Relaxed structures from a DFT study of interstitial B in MoS2 (R3m)

They can include metastable forms and reference structures, such as a clean host or a free molecule. Learned potentials proposed many of the starting structures, and made any amorphous part.

A periodic cell (BMo16S32, charge -3), relaxed in r2SCAN+rVV10 with forces of up to 0.50 eV/Å left:
49
Lattice="6.3508 -3.6667 -6.1949 0 7.3333 -6.1949 6.3508 3.6667 6.1949" pbc="T T T"
S 6.336 3.656 -8.959
S 4.832 0.987 -7.712
S 7.87 0.987 -7.712
S 3.301 3.647 -7.705
S 9.402 3.646 -7.708
S 4.818 6.277 -7.709
S 7.883 6.278 -7.71
B 6.352 3.643 -7.224
Mo 6.352 7.307 -6.182
Mo 6.353 1.794 -6.023
Mo 4.756 4.56 -6.013
Mo 7.946 4.558 -6.016
S 6.354 -1.853 -4.777
S 1.597 6.384 -4.771
S 11.106 6.382 -4.776
S 4.705 0.825 -4.596
S 8 0.825 -4.596
S 3.094 3.61 -4.59
S 9.609 3.611 -4.593
S 4.748 6.472 -4.589
S 7.956 6.471 -4.592
S 6.352 3.634 -4.45
S 3.184 1.803 -1.622
S 6.351 1.763 -1.597
S 9.52 1.805 -1.622
S 4.73 4.575 -1.587
S 7.973 4.575 -1.587
S 6.353 7.294 -1.623
Mo 3.198 -0.04 -0.067
Mo 9.507 -0.04 -0.07
Mo 1.595 2.738 -0.072
Mo 4.774 2.718 -0.065
Mo 7.933 2.718 -0.064
Mo 11.111 2.737 -0.071
Mo 6.353 5.467 -0.059
Mo 4.751 8.203 -0.067
Mo 7.955 8.205 -0.063
Mo 3.174 5.469 0.014
Mo 9.53 5.469 0.015
S 3.176 1.802 1.483
S 6.352 1.835 1.516
S 9.529 1.8 1.483
S 4.79 4.536 1.511
S 7.914 4.536 1.512
S 6.351 7.311 1.487
S 4.727 2.695 4.545
S 7.977 2.695 4.546
S 6.352 5.511 4.541
Mo 6.353 3.633 6.071

A periodic cell (BMo16S32, charge -2, atomic moments summing to 0.8 μB), relaxed in r2SCAN+rVV10 with forces of up to 0.43 eV/Å left:
49
Lattice="6.3508 -3.6667 -6.1949 0 7.3333 -6.1949 6.3508 3.6667 6.1949" pbc="T T T"
S 6.23 3.657 -8.958
S 4.817 0.963 -7.708
S 7.884 0.978 -7.727
S 3.28 3.649 -7.692
S 9.429 3.635 -7.733
S 4.812 6.287 -7.706
S 7.894 6.309 -7.727
B 6.287 3.643 -7.246
Mo 6.353 7.306 -6.185
Mo 7.935 4.546 -6.077
Mo 6.365 1.793 -6.046
Mo 4.744 4.573 -6.006
S 6.381 -1.849 -4.771
S 1.61 6.39 -4.765
S 11.112 6.371 -4.773
S 4.722 0.83 -4.601
S 7.999 0.832 -4.605
S 3.093 3.609 -4.584
S 9.588 3.621 -4.619
S 7.961 6.441 -4.614
S 4.753 6.477 -4.586
S 6.361 3.634 -4.477
S 3.195 1.806 -1.621
S 6.359 1.771 -1.587
S 9.525 1.809 -1.612
S 4.746 4.571 -1.585
S 7.974 4.57 -1.577
S 6.363 7.291 -1.615
S 7.978 10.029 -1.638
Mo 3.203 -0.033 -0.063
Mo 9.513 -0.033 -0.063
Mo 1.607 2.741 -0.077
Mo 4.777 2.721 -0.056
Mo 11.113 2.727 -0.053
Mo 4.756 8.197 -0.071
Mo 7.941 2.717 -0.049
Mo 3.175 5.468 0.003
Mo 6.358 5.466 -0.048
Mo 9.528 5.466 0.023
Mo 7.947 8.207 -0.048
S 3.181 1.808 1.487
S 6.356 1.83 1.522
S 9.533 1.795 1.5
S 4.787 4.541 1.515
S 7.916 4.535 1.527
S 6.343 7.308 1.497
S 4.737 2.702 4.555
S 6.354 5.507 4.553
Mo 6.364 3.634 6.08

A periodic cell (BMo16S32, charge -2, atomic moments summing to 0.8 μB), relaxed in r2SCAN+rVV10 with forces of up to 0.41 eV/Å left:
49
Lattice="6.3508 -3.6667 -6.1949 0 7.3333 -6.1949 6.3508 3.6667 6.1949" pbc="T T T"
S 6.352 3.626 -7.808
S 7.914 0.902 -7.697
Mo 4.726 4.562 -6.324
Mo 7.916 -0.933 -6.16
Mo 6.311 1.816 -6.201
Mo 9.505 1.816 -6.153
Mo 7.914 4.557 -6.234
Mo 3.148 7.308 -6.197
B 3.037 3.608 -5.145
S 6.303 -1.864 -4.65
S 4.672 0.945 -4.713
S 6.274 3.672 -4.702
S 1.571 6.321 -4.714
S 4.73 6.344 -4.695
S 7.91 6.395 -4.681
S 11.096 6.396 -4.686
S 7.888 0.912 -4.613
S 9.504 3.676 -4.645
S 3.351 3.746 -3.465
S 9.506 7.321 -1.729
S 4.728 -0.891 -1.612
S 7.903 -0.935 -1.582
S 6.288 1.833 -1.559
S 9.496 1.819 -1.583
S 7.855 4.538 -1.629
S 11.156 4.539 -1.643
S 3.146 7.279 -1.565
S 6.271 7.27 -1.628
S 3.149 1.822 -1.507
S 4.781 4.588 -1.457
Mo 9.508 5.464 -0.186
Mo 7.894 8.249 -0.187
Mo 6.316 -0.016 -0.032
Mo 9.501 -0.018 -0.04
Mo 4.737 2.732 0.045
Mo 7.906 2.737 -0.035
Mo 11.095 2.739 -0.042
Mo 6.356 5.495 0.017
Mo 4.738 8.225 -0.04
S 9.503 1.825 1.511
S 8.002 4.609 1.489
S 6.402 7.366 1.487
S 3.144 1.789 1.588
S 6.346 1.803 1.556
S 4.769 4.584 1.596
S 4.739 2.731 4.607
S 7.928 2.809 4.556
S 6.355 5.501 4.628
Mo 6.336 3.65 6.153

A periodic cell (BMo16S32, charge -1), relaxed in r2SCAN+rVV10 with forces of up to 0.43 eV/Å left:
49
Lattice="6.3508 -3.6667 -6.1949 0 7.3333 -6.1949 6.3508 3.6667 6.1949" pbc="T T T"
S 9.482 3.614 -7.759
S 7.89 6.392 -7.773
S 6.293 3.657 -7.736
S 4.728 6.377 -7.732
Mo 7.914 -0.935 -6.188
Mo 6.323 1.805 -6.212
Mo 9.506 1.817 -6.151
Mo 7.921 4.556 -6.217
Mo 3.144 7.324 -6.207
Mo 6.32 7.324 -6.206
Mo 4.695 4.543 -6.142
B 2.842 3.481 -5.156
S 6.303 -1.865 -4.675
S 4.682 0.923 -4.724
S 6.362 3.628 -4.665
S 1.555 6.34 -4.727
S 4.737 6.441 -4.655
S 7.926 6.4 -4.666
S 11.095 6.401 -4.698
S 7.892 0.892 -4.627
S 9.515 3.671 -4.637
S 3.657 3.96 -3.736
S 11.159 4.542 -1.655
S 9.521 7.329 -1.658
S 6.282 1.82 -1.557
S 9.488 1.813 -1.595
S 7.835 4.525 -1.632
S 6.254 7.261 -1.636
S 3.166 1.842 -1.536
S 1.587 4.567 -1.535
S 4.789 4.589 -1.42
Mo 9.484 5.419 -0.19
Mo 7.843 8.248 -0.196
Mo 11.096 2.734 -0.061
Mo 9.499 -0.019 -0.047
Mo 4.74 2.73 0.05
Mo 7.901 2.727 -0.036
Mo 6.356 5.496 0.026
Mo 4.728 8.223 -0.044
S 9.511 1.821 1.501
S 7.991 4.587 1.503
S 6.377 7.372 1.499
S 3.129 1.802 1.576
S 6.35 1.813 1.565
S 4.767 4.584 1.607
S 7.932 2.81 4.543
S 4.728 2.726 4.594
S 6.351 5.499 4.603
Mo 6.329 3.653 6.131

A periodic cell (BMo16S32, charge +1), relaxed in r2SCAN+rVV10 with forces of up to 0.24 eV/Å left:
49
Lattice="6.3508 -3.6667 -6.1949 0 7.3333 -6.1949 6.3508 3.6667 6.1949" pbc="T T T"
Mo 6.359 3.673 -12.355
S 7.93 0.922 -7.756
S 6.352 3.666 -7.753
S 6.352 -1.832 -7.733
S 9.527 3.663 -7.734
S 1.59 6.419 -7.733
S 7.934 6.418 -7.735
S 11.112 6.42 -7.684
Mo 4.763 -0.913 -6.182
Mo 7.942 -0.884 -6.196
Mo 3.183 1.834 -6.197
Mo 6.341 1.835 -6.197
Mo 9.501 1.809 -6.198
Mo 1.593 4.579 -6.185
Mo 4.762 4.577 -6.197
Mo 7.932 4.579 -6.185
Mo 11.113 4.573 -6.162
Mo 3.213 7.324 -6.2
Mo 6.31 7.324 -6.202
Mo 9.516 7.34 -6.161
S 6.36 -1.818 -4.627
S 4.762 0.921 -4.632
S 7.909 0.93 -4.627
S 9.514 3.648 -4.632
S 3.184 3.662 -4.636
S 6.341 3.663 -4.636
S 1.611 6.418 -4.635
S 4.762 6.391 -4.623
S 7.913 6.418 -4.637
S 11.113 6.416 -4.604
S 4.761 -0.927 -1.569
S 3.148 1.823 -1.59
S 6.376 1.822 -1.592
S 4.762 4.61 -1.592
S 7.945 4.59 -1.563
S 11.113 4.574 -1.558
S 9.523 7.333 -1.558
S 9.524 1.835 -1.539
S 6.348 7.331 -1.539
Mo 4.764 2.746 -0.125
Mo 7.933 2.785 -0.003
Mo 6.374 5.475 -0.003
S 9.515 1.849 1.566
S 7.966 4.596 1.567
S 6.361 7.315 1.563
S 3.172 1.83 1.66
S 6.353 1.83 1.655
S 4.763 4.587 1.659
B 4.762 2.75 2.028

A periodic cell (BMo16S32, charge +2, atomic moments summing to 0.7 μB), relaxed in r2SCAN+rVV10 with forces of up to 0.19 eV/Å left:
49
Lattice="6.3508 -3.6667 -6.1949 0 7.3333 -6.1949 6.3508 3.6667 6.1949" pbc="T T T"
B 7.937 4.583 -8.248
S 6.359 3.665 -7.816
S 4.771 0.914 -7.741
S 3.181 3.672 -7.744
Mo 4.767 -0.92 -6.195
Mo 3.187 1.839 -6.192
Mo 6.381 1.82 -6.193
Mo 9.499 1.82 -6.193
Mo 1.589 4.584 -6.198
Mo 4.769 4.612 -6.196
Mo 11.11 4.612 -6.196
Mo 6.332 7.313 -6.197
Mo 9.548 7.312 -6.197
Mo 7.94 4.582 -6.066
S 6.348 -1.836 -4.634
S 4.775 0.915 -4.639
S 7.94 0.904 -4.623
S 3.182 3.676 -4.641
S 6.325 3.651 -4.606
S 9.554 3.651 -4.606
S 1.589 6.412 -4.64
S 4.76 6.42 -4.627
S 7.94 6.446 -4.607
S 11.12 6.421 -4.627
S 4.738 -0.902 -1.561
S 7.939 -0.926 -1.627
S 0.006 1.831 -1.554
S 3.173 1.831 -1.554
S 1.589 4.548 -1.558
S 3.169 7.332 -1.619
S 6.347 1.83 -1.547
S 9.532 1.83 -1.547
S 4.758 4.581 -1.546
S 7.94 4.586 -1.547
S 6.348 7.339 -1.549
Mo 0.007 0.001 0.003
Mo 3.171 0.001 0.003
Mo 1.589 2.739 0.007
Mo 4.762 2.747 0
Mo 7.94 2.742 0.004
Mo 6.342 5.506 0.004
S 3.181 1.831 1.562
S 6.349 1.823 1.554
S 9.531 1.823 1.554
S 4.753 4.582 1.556
S 7.94 4.587 1.553
S 6.347 7.343 1.554
S 4.791 2.764 4.634
S 7.94 2.751 4.639

A periodic cell (BMo32S64, charge -3), relaxed in r2SCAN+rVV10 with forces of up to 0.10 eV/Å left:
97
Lattice="-12.7017 0 0 -6.3508 -11 0 -6.3508 -3.6667 12.3898" pbc="T T T"
S -15.894 -9.174 1.511
S -12.701 -9.163 1.537
S -9.509 -9.174 1.51
S -6.351 -9.156 1.46
S -14.287 -6.416 1.537
S -11.116 -6.416 1.537
S -7.94 -6.429 1.537
S -4.762 -6.428 1.537
S -9.539 -3.659 1.538
S -3.163 -3.659 1.537
S -12.702 -3.647 1.511
S -11.108 -0.919 1.463
S -7.95 -0.908 1.538
S -4.752 -0.908 1.537
S -1.595 -0.92 1.461
S -6.351 -3.665 1.551
S -19.058 -10.988 3.484
S -12.703 -10.995 4.697
S -14.31 -8.259 4.704
S -11.096 -8.259 4.705
S -15.876 -5.499 4.697
S -12.703 -5.476 4.704
S -9.53 -5.5 4.696
S -6.352 -5.525 4.699
S -7.962 -2.735 4.699
S -4.741 -2.734 4.699
S -15.967 -10.982 4.773
S -9.438 -10.982 4.774
S -17.497 -8.332 4.774
S -7.909 -8.332 4.774
S -14.232 -2.678 4.773
S -11.173 -2.679 4.773
B -19.052 -10.997 5.21
Mo -12.703 -12.835 6.241
Mo -12.703 -7.331 6.243
Mo -17.469 -4.579 6.241
Mo -7.937 -4.58 6.241
Mo -22.231 -12.832 6.296
Mo -15.875 -12.832 6.295
Mo -14.294 -10.09 6.269
Mo -11.111 -10.09 6.27
Mo -19.054 -7.328 6.296
Mo -15.888 -7.33 6.269
Mo -9.518 -7.33 6.27
Mo -14.296 -4.573 6.269
Mo -11.109 -4.573 6.269
Mo -19.053 -12.836 6.433
Mo -20.645 -10.078 6.435
Mo -17.461 -10.079 6.434
S -12.703 -11.008 7.804
S -14.284 -8.244 7.801
S -11.121 -8.244 7.801
S -15.887 -5.492 7.804
S -12.703 -5.504 7.8
S -9.519 -5.492 7.804
S -6.352 -5.473 7.806
S -7.918 -2.76 7.805
S -4.785 -2.76 7.805
S -15.818 -11.026 7.882
S -9.586 -11.025 7.883
S -17.46 -8.182 7.883
S -7.946 -8.182 7.883
S -14.343 -2.785 7.882
S -11.061 -2.786 7.882
S -19.053 -10.998 7.994
S -22.219 -12.827 10.795
S -19.052 -12.839 10.821
S -15.886 -12.827 10.794
S -12.701 -12.813 10.757
S -20.646 -10.079 10.82
S -17.459 -10.078 10.82
S -14.288 -10.058 10.809
S -11.115 -10.059 10.809
S -19.052 -7.342 10.794
S -15.857 -7.341 10.81
S -12.702 -7.331 10.831
S -9.547 -7.341 10.81
S -17.448 -4.591 10.758
S -14.271 -4.593 10.81
S -11.133 -4.594 10.81
S -7.955 -4.591 10.757
Mo -14.284 -11.905 12.327
Mo -11.119 -11.906 12.328
Mo -17.454 -6.415 12.329
Mo -7.949 -6.415 12.328
Mo -15.872 -3.674 12.33
Mo -9.531 -3.674 12.328
Mo -6.351 -3.665 12.299
Mo -20.638 -11.914 12.363
Mo -17.467 -11.914 12.362
Mo -19.052 -9.167 12.362
Mo -15.876 -9.164 12.375
Mo -12.702 -9.164 12.38
Mo -9.527 -9.164 12.375
Mo -14.289 -6.416 12.38
Mo -11.115 -6.416 12.38
Mo -12.702 -3.666 12.376

A periodic cell (BMo32S64, charge -2, atomic moments summing to 0.8 μB), relaxed in r2SCAN+rVV10 with forces of up to 0.10 eV/Å left:
97
Lattice="-12.7017 0 0 -6.3508 -11 0 -6.3508 -3.6667 12.3898" pbc="T T T"
Mo -19.052 -10.998 0.047
Mo -12.703 -10.997 0.045
Mo -9.528 -10.999 0.031
Mo -7.938 -8.248 0.046
Mo -7.937 -2.748 0.048
Mo -4.763 -2.749 0.045
Mo -15.877 -11.007 0.088
Mo -17.464 -8.247 0.09
Mo -14.287 -8.247 0.097
Mo -11.115 -8.247 0.053
Mo -15.875 -5.497 0.098
Mo -12.674 -5.482 0.121
Mo -9.52 -5.499 0.056
Mo -6.357 -5.494 0.086
Mo -14.289 -2.749 0.053
Mo -11.112 -2.743 0.057
S -15.88 -9.174 1.648
S -12.686 -9.177 1.618
S -9.525 -9.173 1.591
S -6.367 -9.174 1.613
S -11.082 -6.426 1.629
S -7.947 -6.423 1.615
S -4.772 -6.412 1.647
S -9.521 -3.662 1.603
S -12.695 -3.632 1.63
S -6.353 -3.649 1.611
S -3.179 -3.645 1.619
S -11.126 -0.918 1.616
S -7.925 -0.925 1.611
S -4.76 -0.912 1.59
S -1.594 -0.909 1.592
S -14.279 -6.409 1.663
S -9.517 -10.993 4.49
S -19.023 -11.01 4.591
S -15.878 -11.012 4.633
S -12.752 -11.027 4.565
S -17.461 -8.247 4.633
S -14.286 -8.245 4.629
S -11.106 -8.185 4.566
S -7.933 -8.218 4.592
S -15.872 -5.5 4.629
S -12.683 -5.489 4.632
S -9.52 -5.479 4.642
S -6.362 -5.495 4.633
S -14.232 -2.775 4.566
S -11.093 -2.755 4.641
S -7.957 -2.761 4.638
S -4.811 -2.78 4.566
Mo -11.125 -10.07 6.026
Mo -3.169 -1.848 6.025
Mo -7.948 -10.089 6.088
Mo -15.874 -12.832 6.201
Mo -17.462 -10.088 6.172
Mo -14.285 -10.088 6.165
Mo -15.871 -7.33 6.181
Mo -12.688 -7.329 6.167
Mo -9.524 -7.329 6.164
Mo -6.353 -7.328 6.173
Mo -14.279 -4.573 6.166
Mo -11.107 -4.579 6.2
Mo -7.936 -4.581 6.201
Mo -4.765 -4.578 6.165
Mo -12.698 -1.834 6.163
Mo -6.354 -1.835 6.153
B -9.627 -11.05 7.275
S -19.094 -10.991 7.697
S -15.87 -10.989 7.743
S -12.63 -10.98 7.673
S -17.468 -8.252 7.73
S -14.271 -8.254 7.726
S -11.09 -8.319 7.681
S -7.951 -8.291 7.697
S -15.872 -5.482 7.726
S -12.704 -5.501 7.739
S -9.524 -5.516 7.749
S -6.338 -5.498 7.744
S -14.338 -2.695 7.68
S -11.127 -2.739 7.748
S -7.916 -2.737 7.745
S -4.71 -2.698 7.673
S -22.032 -10.913 8.953
S -22.228 -12.845 10.942
S -19.075 -12.815 10.894
S -15.881 -12.823 10.875
S -12.685 -12.821 10.892
S -17.473 -10.07 10.905
S -14.279 -10.076 10.89
S -11.122 -10.075 10.939
S -9.523 -7.357 10.894
S -19.047 -7.343 10.905
S -15.878 -7.332 10.887
S -12.701 -7.344 10.887
S -17.455 -4.575 10.891
S -14.301 -4.575 10.888
S -11.121 -4.585 10.872
S -7.933 -4.589 10.876
S -20.584 -10.047 10.986

A periodic cell (BMo32S64, charge -1), relaxed in r2SCAN+rVV10 with forces of up to 0.16 eV/Å left:
97
Lattice="-12.7017 0 0 -6.3508 -11 0 -6.3508 -3.6667 12.3898" pbc="T T T"
Mo -19.044 -10.994 0.022
Mo -15.867 -10.993 0.039
Mo -12.694 -10.995 0.028
Mo -9.518 -10.996 0.016
Mo -11.1 -8.245 0.042
Mo -7.928 -8.247 0.022
Mo -9.503 -5.495 0.038
Mo -6.338 -5.496 0.04
Mo -14.277 -2.742 0.042
Mo -11.097 -2.734 0.038
Mo -7.927 -2.745 0.02
Mo -4.754 -2.747 0.028
Mo -17.454 -8.245 0.053
Mo -14.268 -8.239 0.084
Mo -15.856 -5.49 0.084
Mo -12.651 -5.472 0.126
S -15.874 -9.17 1.611
S -12.675 -9.177 1.604
S -9.509 -9.17 1.576
S -6.352 -9.169 1.585
S -11.057 -6.424 1.622
S -7.921 -6.421 1.588
S -4.763 -6.414 1.611
S -9.505 -3.656 1.583
S -6.346 -3.658 1.578
S -12.678 -3.616 1.623
S -3.17 -3.641 1.604
S -11.108 -0.901 1.588
S -7.928 -0.919 1.578
S -4.751 -0.911 1.576
S -1.582 -0.902 1.577
S -14.265 -6.404 1.659
S -12.777 -11.036 4.541
S -4.83 -2.797 4.543
S -15.896 -11.009 4.628
S -9.501 -10.985 4.558
S -17.47 -8.253 4.63
S -14.292 -8.244 4.614
S -11.099 -8.182 4.563
S -15.875 -5.505 4.615
S -12.682 -5.489 4.617
S -9.519 -5.492 4.64
S -6.368 -5.512 4.63
S -14.224 -2.771 4.563
S -7.969 -2.769 4.623
S -11.104 -2.749 4.639
S -19.081 -10.987 4.671
S -7.941 -8.281 4.672
Mo -11.179 -10.08 6.013
Mo -3.205 -1.89 6.015
Mo -6.367 -1.843 6.128
Mo -17.455 -10.086 6.185
Mo -14.296 -10.091 6.153
Mo -15.873 -7.33 6.172
Mo -12.693 -7.328 6.153
Mo -9.531 -7.329 6.184
Mo -6.349 -7.323 6.186
Mo -14.281 -4.578 6.153
Mo -11.111 -4.581 6.19
Mo -7.941 -4.583 6.194
Mo -4.773 -4.585 6.154
Mo -12.701 -1.839 6.185
Mo -9.528 -1.835 6.193
Mo -7.975 -10.104 6.27
B -9.831 -11.172 7.268
S -19.004 -11.02 7.745
S -15.857 -10.996 7.742
S -12.659 -10.993 7.668
S -14.273 -8.254 7.712
S -11.114 -8.319 7.675
S -17.452 -8.243 7.738
S -7.932 -8.199 7.746
S -15.872 -5.485 7.713
S -12.709 -5.503 7.727
S -9.532 -5.502 7.749
S -6.337 -5.485 7.744
S -11.119 -2.753 7.748
S -14.348 -2.715 7.677
S -7.922 -2.74 7.734
S -4.735 -2.716 7.67
S -21.718 -10.698 8.684
S -22.205 -12.813 10.899
S -19.058 -12.81 10.881
S -15.874 -12.823 10.858
S -12.681 -12.823 10.865
S -17.46 -10.065 10.9
S -14.271 -10.078 10.863
S -11.082 -10.076 10.899
S -9.507 -7.352 10.882
S -19.033 -7.34 10.901
S -15.869 -7.33 10.865
S -12.687 -7.337 10.86
S -17.45 -4.573 10.863
S -14.284 -4.572 10.86
S -11.109 -4.582 10.857
S -7.928 -4.588 10.858
S -20.548 -10.032 11.008

A periodic cell (BMo16S32, atomic moments summing to 0.8 μB), relaxed in r2SCAN+rVV10 with forces of up to 0.61 eV/Å left:
49
Lattice="6.3508 -3.6667 -6.1949 0 7.3333 -6.1949 6.3508 3.6667 6.1949" pbc="T T T"
S 9.478 3.634 -7.765
S 6.292 3.662 -7.737
S 4.729 6.366 -7.717
Mo 7.911 -0.932 -6.203
Mo 6.33 1.802 -6.223
Mo 9.497 1.829 -6.164
Mo 7.922 4.572 -6.22
Mo 3.142 7.317 -6.201
Mo 6.319 7.319 -6.195
Mo 4.711 4.534 -6.127
B 2.788 3.556 -5.108
S 6.304 -1.859 -4.683
S 4.708 0.892 -4.724
S 6.398 3.615 -4.665
S 1.541 6.356 -4.717
S 7.927 6.405 -4.659
S 11.092 6.409 -4.699
S 7.897 0.89 -4.638
S 9.514 3.68 -4.646
S 4.727 6.432 -4.641
S 3.78 3.718 -3.756
S 7.883 -0.929 -1.578
S 6.287 1.815 -1.558
S 9.481 1.814 -1.601
S 7.863 4.539 -1.626
S 1.589 4.571 -1.556
S 11.133 4.552 -1.646
S 6.258 7.28 -1.647
S 9.521 7.329 -1.628
S 3.161 1.825 -1.534
S 4.771 4.612 -1.438
Mo 7.831 8.257 -0.18
Mo 11.092 2.728 -0.068
Mo 9.482 5.431 -0.15
Mo 9.493 -0.015 -0.045
Mo 4.739 2.739 0.033
Mo 7.903 2.732 -0.035
Mo 6.356 5.509 0.009
Mo 4.728 8.232 -0.048
S 9.51 1.822 1.502
S 7.97 4.586 1.509
S 6.361 7.368 1.503
S 3.131 1.812 1.563
S 6.344 1.824 1.558
S 4.763 4.593 1.589
S 7.929 2.808 4.548
S 4.723 2.735 4.592
S 6.345 5.5 4.592
Mo 6.324 3.659 6.13

A periodic cell (BMo16S32, charge -2, net moment 1 μB), relaxed in HSE06 with forces of up to 0.19 eV/Å left:
49
Lattice="6.3508 -3.6667 -6.1949 0 7.3333 -6.1949 6.3508 3.6667 6.1949" pbc="T T T"
S 6.352 3.626 -7.789
S 7.903 6.399 -7.757
S 7.914 0.903 -7.678
S 9.496 3.613 -7.74
Mo 4.726 4.561 -6.324
Mo 7.916 -0.934 -6.16
Mo 6.311 1.815 -6.201
Mo 9.505 1.815 -6.153
Mo 7.914 4.556 -6.234
Mo 3.148 7.307 -6.197
B 3.037 3.608 -5.145
S 6.303 -1.864 -4.669
S 4.673 0.945 -4.732
S 6.274 3.672 -4.721
S 9.504 3.676 -4.664
S 1.571 6.321 -4.733
S 4.73 6.344 -4.714
S 7.91 6.395 -4.7
S 11.096 6.396 -4.705
S 7.888 0.912 -4.632
S 3.351 3.746 -3.485
S 9.505 7.322 -1.71
S 4.728 -0.89 -1.593
S 9.495 1.82 -1.564
S 7.854 4.539 -1.61
S 11.155 4.539 -1.624
S 6.271 7.27 -1.608
S 4.738 10.065 -1.568
S 0.004 1.835 -1.547
S 3.148 1.822 -1.488
S 6.287 1.834 -1.54
S 4.781 4.589 -1.438
Mo 9.508 5.464 -0.186
Mo 7.895 8.248 -0.187
Mo 6.316 -0.016 -0.032
Mo 9.502 -0.019 -0.04
Mo 4.737 2.731 0.045
Mo 7.906 2.736 -0.035
Mo 11.095 2.738 -0.042
Mo 6.357 5.495 0.017
Mo 4.739 8.224 -0.04
S 6.346 1.803 1.537
S 9.503 1.825 1.492
S 8.002 4.609 1.47
S 6.402 7.366 1.468
S 3.145 1.789 1.569
S 4.769 4.584 1.577
S 7.928 2.81 4.575
Mo 6.336 3.649 6.153

A periodic cell (BMo16S32, charge -3), relaxed in HSE06:
49
Lattice="6.3508 -3.6667 -6.1949 0 7.3333 -6.1949 6.3508 3.6667 6.1949" pbc="T T T"
S 6.338 3.653 -8.944
S 4.833 0.989 -7.694
S 7.87 0.988 -7.695
S 3.301 3.646 -7.688
S 9.402 3.645 -7.69
S 4.818 6.275 -7.691
S 7.884 6.276 -7.692
B 6.352 3.642 -7.228
Mo 6.351 7.31 -6.187
Mo 6.353 1.791 -6.021
Mo 4.755 4.559 -6.013
Mo 7.948 4.558 -6.015
S 6.354 -1.85 -4.788
S 1.599 6.384 -4.783
S 11.104 6.381 -4.787
S 4.7 0.825 -4.617
S 8.005 0.825 -4.617
S 3.093 3.606 -4.614
S 9.612 3.606 -4.617
S 4.75 6.475 -4.613
S 7.954 6.474 -4.616
S 6.353 3.633 -4.471
S 3.185 1.804 -1.604
S 6.351 1.766 -1.58
S 9.519 1.806 -1.604
S 4.733 4.573 -1.572
S 7.97 4.573 -1.572
S 6.353 7.292 -1.603
S 4.729 10.029 -1.626
S 7.975 10.029 -1.625
Mo 3.196 -0.038 -0.065
Mo 9.508 -0.037 -0.068
Mo 1.596 2.737 -0.07
Mo 4.772 2.72 -0.065
Mo 7.933 2.72 -0.065
Mo 11.11 2.736 -0.069
Mo 6.352 5.466 -0.059
Mo 4.752 8.204 -0.065
Mo 7.953 8.206 -0.061
Mo 3.179 5.465 0.009
Mo 9.525 5.465 0.01
S 3.177 1.803 1.465
S 6.352 1.836 1.497
S 9.528 1.801 1.465
S 4.792 4.535 1.494
S 7.912 4.535 1.495
S 6.351 7.31 1.468
S 6.352 5.511 4.565
Mo 6.353 3.636 6.081

A periodic cell (BMo16S32, charge -2, net moment 1 μB), relaxed in DD-RSH-CAM with forces of up to 0.18 eV/Å left:
49
Lattice="6.3508 -3.6667 -6.1949 0 7.3333 -6.1949 6.3508 3.6667 6.1949" pbc="T T T"
S 6.355 3.618 -7.791
S 7.903 6.397 -7.758
S 7.917 0.899 -7.684
Mo 4.733 4.565 -6.325
Mo 7.915 -0.933 -6.161
Mo 6.317 1.811 -6.202
Mo 9.505 1.816 -6.154
Mo 7.912 4.556 -6.234
Mo 3.146 7.317 -6.198
B 3.038 3.604 -5.148
S 6.303 -1.864 -4.67
S 4.672 0.946 -4.731
S 6.274 3.668 -4.721
S 9.503 3.677 -4.665
S 1.572 6.321 -4.733
S 4.728 6.346 -4.715
S 7.909 6.394 -4.7
S 11.095 6.396 -4.705
S 7.889 0.91 -4.63
S 3.355 3.75 -3.488
S 9.507 7.321 -1.707
S 4.724 -0.886 -1.593
S 9.496 1.82 -1.564
S 7.849 4.538 -1.608
S 11.159 4.538 -1.623
S 6.27 7.265 -1.606
S 4.739 10.063 -1.567
S 0.004 1.835 -1.546
S 3.149 1.826 -1.492
S 6.287 1.835 -1.54
S 3.147 7.278 -1.545
S 4.78 4.587 -1.442
Mo 9.508 5.461 -0.188
Mo 7.893 8.249 -0.19
Mo 6.316 -0.014 -0.032
Mo 9.5 -0.017 -0.04
Mo 4.736 2.733 0.044
Mo 7.906 2.736 -0.033
Mo 11.093 2.739 -0.04
Mo 6.352 5.492 0.019
Mo 4.738 8.225 -0.04
S 6.346 1.802 1.536
S 9.503 1.824 1.494
S 8.003 4.608 1.472
S 6.403 7.368 1.47
S 3.144 1.791 1.57
S 4.768 4.584 1.579
S 7.93 2.813 4.577
Mo 6.334 3.65 6.154

A periodic cell (BMo16S32, charge -3), relaxed in DD-RSH-CAM:
49
Lattice="6.3508 -3.6667 -6.1949 0 7.3333 -6.1949 6.3508 3.6667 6.1949" pbc="T T T"
S 6.338 3.654 -8.946
S 4.833 0.989 -7.694
S 7.869 0.989 -7.695
S 3.302 3.646 -7.687
S 9.401 3.645 -7.69
S 4.818 6.274 -7.691
S 7.883 6.275 -7.692
B 6.352 3.642 -7.228
Mo 6.351 7.311 -6.187
Mo 6.353 1.791 -6.019
Mo 4.755 4.56 -6.011
Mo 7.949 4.558 -6.014
S 6.354 -1.851 -4.789
S 1.598 6.384 -4.784
S 11.105 6.382 -4.788
S 4.7 0.825 -4.616
S 8.005 0.825 -4.616
S 3.092 3.606 -4.613
S 9.612 3.606 -4.616
S 4.751 6.475 -4.612
S 7.953 6.474 -4.615
S 6.353 3.633 -4.472
S 3.185 1.804 -1.603
S 6.351 1.765 -1.58
S 9.519 1.806 -1.604
S 4.733 4.573 -1.571
S 7.97 4.573 -1.571
S 6.353 7.293 -1.603
S 4.728 10.029 -1.627
S 7.975 10.029 -1.625
Mo 3.196 -0.038 -0.065
Mo 9.508 -0.038 -0.068
Mo 1.596 2.737 -0.07
Mo 4.773 2.72 -0.066
Mo 7.932 2.72 -0.065
Mo 11.11 2.737 -0.069
Mo 6.352 5.466 -0.059
Mo 4.751 8.204 -0.065
Mo 7.953 8.205 -0.061
Mo 3.179 5.465 0.01
Mo 9.525 5.466 0.011
S 3.178 1.803 1.465
S 6.352 1.836 1.496
S 9.527 1.801 1.464
S 4.792 4.535 1.493
S 7.912 4.535 1.494
S 6.351 7.31 1.467
S 6.352 5.512 4.565
Mo 6.353 3.635 6.08
